Computed values

ordered BaHf0.5Zr0.5O3 (space group P4/mmm) (biaxially strained by -2.4% in the (001) plane) was studied in DFT (PBEsol), where its elastic strain energy equals 21.71 meV atom⁻¹ and its mean in-plane normal stress in the tension-positive convention equals -10.29 GPa.
CaMgBi (space group I4/mmm) was studied in DFT (PBEsol) (remark: without LO-TO splitting), where its top zone-centre optical mode equals 233 cm^-1.
Within DFT (PBEsol), Al2SSe2 (space group Imm2) (remark: without LO-TO splitting) is found to have a top zone-centre optical mode of 477 cm^-1.
Within DFT (r2SCAN), BaMn2BiAs (space group I4mm) (remark: not the ground state; doubtful: it relaxed to a cell whose proportions differ from the given one's by over 8%) is found to have a frequency of the lowest Γ-point optical mode (negative values denote imaginary frequencies) of 67.55 cm^-1.
Within DFT-LDA, Cd3In2GaP3Se3 (space group Cm) (remark: doubtful: it includes the strain energy of another functional's geometry) is found to have an enthalpy of mixing ΔH_mix from the R3m end members CdInPSe and CdGaPSe of -2.393 meV atom⁻¹.
Within BLYP, WIr3 (space group Pm-3m) is found to have an average volume per atom of 15.4 Å³/atom. Experimentally, WIr3 (P63/mmc) has a volume of 14.35 Å³/atom (diffraction).
Hf2InC MAX phase (space group P63/mmc) (under 16 GPa pressure) was studied in MS0, where its average volume per atom equals 15.8 Å³/atom.
Within DFT (PBEsol), ordered Sc0.5Al0.5N (space group P3m1) (biaxially strained by -1% in the (11-20) plane) is found to have an average volume per atom of 12.1 Å³/atom.
WSi3C4 (space group Amm2) (biaxially strained by -3% in the (001) plane) was studied in MACE-MPA-0 (machine-learned potential), where its elastic strain energy equals 18.73 meV atom⁻¹ and its mean in-plane normal stress in the tension-positive convention equals -9.107 GPa.
Pt (space group Im-3m) was studied in PET-OMAD-S (machine-learned potential), where its energy relative to fcc equals 111.4 meV atom⁻¹.
Within DFT (r2SCAN), ordered SrCdSi0.25Ge0.75 (space group I4mm) (constrained to the Ca4Cd4SiGe3 lattice) is found to have a mean nearest-neighbour distance of 2.897 Å and a mean distance between the strontium site and the 9 closest atoms of 3.238 Å.
Within DFT (PBEsol), Ca6Si2SO (space group C2/m) is found to have a hole eff. mass (directional harmonic avg.) of 0.198 m0, an arithmetic mean of the Voigt and Reuss shear moduli of 23.75 GPa, a modulus of elasticity (Hill average) of 61.73 GPa, a frequency of the highest optical mode at Γ in the computed cell of 346.9 cm^-1, a Hill-averaged Poisson ratio of 0.299 and a polycrystalline longitudinal sound velocity of 5.847 km/s.
Within DFT (PBEsol), Sc3Co6ZnIn2 (space group C2/m) is found to have an average volume per atom of 13.8 Å³/atom.
CdCuSb2 (space group Amm2) (constrained to the AuCuSb2 lattice) was studied in DFT (r2SCAN), where its N(E) within ~0.2 eV of EF equals 0.300 states/eV per atom, its avg. Fermi velocity vF equals 11.08 10⁵ m/s, its polarization-averaged intraband plasma energy equals 6.983 eV and its bulk resistivity × MFP, directional mean equals 12.76 10⁻¹⁶ Ω m².
Within DFT (r2SCAN), ordered AlP0.6As0.4 (space group R3m) is found to have a lattice constant a of 3.926 Å, a c of 48.09 Å, a ρ of 2.930 g cm⁻³, a mean nearest-neighbour distance of 2.386 Å, a shortest As–neighbor distance in the first coordination shell of 2.426 Å and a maximum first-shell As–neighbour separation r_max of 2.454 Å.
ordered In0.6Al0.4As0.6Sb0.4 (space group R3m) (biaxially strained by -1.5% in the (10-10) plane) was studied in DFT (r2SCAN) (remark: without LO-TO splitting), where its top zone-centre optical mode equals 369 cm^-1.
PtPd2 (space group P-3m1) (biaxially strained by +3% in the (0001) plane) was studied in SCAN, where its N(E) within ~0.2 eV of EF equals 1.709 states/eV per atom, its avg. Fermi velocity vF equals 3.303 10⁵ m/s, its elastic strain energy equals 23.70 meV atom⁻¹ and its mean in-plane normal stress in the tension-positive convention equals 7.808 GPa.
ZnCo2Ga (space group Fm-3m) was studied in DFT (PBEsol), where its frequency of the lowest Γ-point optical mode (negative values denote imaginary frequencies) equals 219.6 cm^-1.
SrAl2S4 (space group I422) was studied in hybrid DFT (HSE06), where its calculated minimum vertical band gap equals 5.031 eV.
Sn2PtS3Se3 (space group Cm) (biaxially strained by -1% in the (001) plane) was studied in mTASK, where its calculated minimum vertical band gap equals 1.925 eV.
Ga6AlAsSb6 (space group Imm2) (uniaxial strain ε = +0.5% along [100]) was studied in DFT-LDA (remark: doubtful: the gap is so narrow that the bands may be crossed or inverted), where its calculated bandgap energy equals 0.02 eV.
Within OFR2, ordered Mg0.4Cd0.6S0.6Se0.4 (space group R3m) (biaxially strained by +1.5% in the (0001) plane) is found to have an average volume per atom of 25.5 Å³/atom.
Sr2TeI2 (space group P-3m1) (biaxially strained by +2% in the (0001) plane) was studied in r2SCAN+D3(BJ), where its elastic strain energy equals 3.753 meV atom⁻¹ and its mean in-plane normal stress in the tension-positive convention equals 0.698 GPa.
Si3Sb4 (space group P63/m) was studied in DFT (PBEsol), where its ΔHf equals 0.39 eV atom⁻¹.